SnGeSSe3 (space group P3m1), +2% uniaxial strain along [1-100] / HSE06 / theoretical band gap 0.57 eV
orthorhombic SrBiCuS₃ (space group Cmcm, No. 63) / PBE (remark: doubtful) / hole conductivity effective mass (directional harmonic mean) 5.502 m0
YLu2ScO6 (space group R3), -1% biaxial strain in the (11-20) plane / r2SCAN / ΔE vs. the undeformed cell 2.635 meV atom⁻¹ / direction-averaged in-plane stress σip (positive for tension) -2.524 GPa
cubic Rb₄GeS₄ (space group P4̄3m, No. 215), -1.5% (001) biaxial strain / PBEsol (remark: doubtful) / hole conductivity effective mass (directional harmonic mean) 5.251 m0
InGa2As3 (space group I-4m2), -0.8% biaxial strain in the (001) plane / CHGNet 0.3.0 (machine-learned potential) / frequency of the lowest Γ-point optical mode (negative values denote imaginary frequencies) 33.19 cm^-1
orthorhombic MnCoSi / PBEsol / net spin moment 1.10 Bohr magnetons per atom
tetragonal Ti₂WMoAl₁₂ (space group P4/mmm, No. 123) / r2SCAN (remark: doubtful: it includes the strain energy of another functional's geometry) / formation energy from the elements -0.36 eV atom⁻¹
hexagonal Ti₆AlSiC₄ (space group P6̄m2, No. 187) / PBEsol / formation energy from the elements -0.88 eV atom⁻¹
tetragonal Fe₄AsP (space group P4mm, No. 99), +2.4% (001) biaxial strain / PBEsol / theoretical band gap 0.00 eV
tetragonal Ta₃Si₅ (space group P4/mmm, No. 123), pressure: 5 GPa / PET-OMat-S (machine-learned potential) / volume 14.8 Å^3/atom
rock-salt TiN (space group Fm-3m), -1.5% biaxial strain in the (110) plane / MEAM (force field) / volume 9.4 Å^3/atom; vs measured: unstrained TiN (Fm-3m): volume 9.51 Å³/atom (diffraction)
rhombohedral TiCu (space group R3̄m, No. 166) / PBE / formation energy from the elements 0.11 eV atom⁻¹; vs measured: TiCu (P4/nmm): formation enthalpy -22.25 kJ/mol (calorimetry)